DFT results

Crystal, Symmetry, System, observed, Theory, Remark, Result
monoclinic Ga2S3, Cc, -, "bulk modulus 49 GPa (powder, high-pressure X-ray diffraction data of Lai et al.)", r²SCAN, -, bulk modulus B 38 GPa
TiPdO4, Cmmm, (110) surface, -, r²SCAN, -, γ_surf 1.36 J m⁻²
Sr2ZnI6, P-1, -, -, r²SCAN, -, net magnetization 0.00 μ_B/atom
BeGe2P2, P21, -, -, r2SCAN+rVV10, -, D_calc 3.91 g/cm^3; ΔE vs. competing phases 40 meV/atom; atomisation energy per atom 4.05 eV/atom
Bi4Sn3Ba3, P21/m, -, -, r²SCAN, -, net magnetization 0.00 μ_B/atom
RhSr2O5, Pna21, -, -, HSE, -, computed energy band gap 1.61 eV
WTiO5, Cc, -, -, r2SCAN+rVV10, -, D_calc 6.61 g/cm^3; ΔE vs. competing phases 60 meV/atom; atomisation energy per atom 6.66 eV/atom
HgBaGe2O6, P21/c, -, -, r²SCAN, -, D_calc 6.10 g/cm^3; ΔE vs. competing phases 55 meV/atom; atomisation energy per atom 4.57 eV/atom
Al14K4Sb9, R3, -, -, r²SCAN, -, volume 29.0 Å³ per atom
ZrNbSi, Pnma, (210) surface, -, r²SCAN, -, γ_surf 2.13 J m⁻²
MoCoF6, R-3, -, -, r2SCAN+U+rVV10, -, D_calc 4.40 g/cm^3; ΔE vs. competing phases -26 meV/atom
BiSnLa2, Cmcm, -, -, r²SCAN, -, computed energy band gap 0.00 eV
Heusler MnCo2Sb, Fm-3m, -, -, r²SCAN, -, formation energy from the elements -0.17 eV/atom
FeMn6, I4/mmm, -, -, r²SCAN, -, D_calc 6.53 g/cm^3; ΔE vs. competing phases 28 meV/atom; atomisation energy per atom 3.41 eV/atom; DOS at E_F 0.70 per eV per atom
La2Ba3Sb4, P41, -, -, r²SCAN, -, net magnetization 0.00 μ_B/atom
W4YB, C2/m, -, -, r²SCAN, -, volume 16.3 Å³ per atom
Mn2Zn4Ba2As2Te5, I-4m2, -, -, r2SCAN+rVV10, -, formation energy from the elements -0.86 eV/atom
FeRbSiO4, Pna21, -, -, r2SCAN+U, -, formation energy from the elements -2.44 eV/atom
Ni3Co3C, P-3m1, -, -, r²SCAN, the magnetic order is undecided, highest magnetic moment on any atom 2.00 μ_B; μ_0M_s 1.20 T; abs((N_↑ − N_↓)/(N_↑ + N_↓)) at E_F 69 %; energy gain of the FM state over the most stable alternative spin configuration 1 meV per magnetic atom
Cu2BaS2, I41/amd, -, "Cu2BaS2 (α, Pnma): band gap 2.3 eV", HSE, -, computed smallest valence-to-conduction band separation at the same k-point 2.71 eV
Sr12Co5MnGa6As6O18, C222, -, -, r²SCAN, -, highest magnetic moment on any atom 3.26 μ_B; μ_0M_s 0.00 T; abs((N_↑ − N_↓)/(N_↑ + N_↓)) at E_F 0.00 %; energy gain of the FM state over the most stable alternative spin configuration -51.6 meV per magnetic atom
GaFe5Mn2N8, I-4m2, -, -, r²SCAN, -, formation energy from the elements -0.24 eV/atom
IrFeNa2O6, R3, -, -, r2SCAN+U, the magnetic order is undecided, net magnetization 0.30 μ_B/atom
bismuth disulfide (BiS2), P21/c, -, -, r2SCAN+rVV10, -, D_calc 6.40 g/cm^3; atomisation energy per atom 3.22 eV/atom
Sn2Al2O5, P2/c, -, -, r2SCAN+rVV10, -, D_calc 5.18 g/cm^3; ΔE vs. competing phases 54 meV/atom; atomisation energy per atom 5.65 eV/atom
Ga2SiS5, P1, -, -, r2SCAN+rVV10, -, formation energy from the elements -0.78 eV/atom
InV6Sb, Pm-3, -, -, r²SCAN, -, formation energy from the elements -0.12 eV/atom
FeAgRbF6, Cccm, -, -, r2SCAN+U, -, D_calc 4.15 g/cm^3; ΔE vs. competing phases 30 meV/atom
Ru2BaO5, P-6m2, -, -, r²SCAN, the magnetic order is undecided, net magnetization 0.04 μ_B/atom
Ba2HfReN5, P21/m, -, -, r²SCAN, -, volume 16.6 Å³ per atom
VRuAlO5, P21/c, -, -, r2SCAN+U, -, highest magnetic moment on any atom 1.50 μ_B; μ_0M_s 0.23 T; energy gain of the FM state over the most stable alternative spin configuration -9 meV per magnetic atom
FeMn3Sc2, Cmcm, "double counting: fixed, bands: pbesol, kelvin: 600", -, PBEsol+DMFT at 600 K with a fixed double counting, -, relative DMFT spectral weight of the magnetic ions at the poorer gap edge (taken as 0 for no gap or a gap set by a wide band) 0.00 %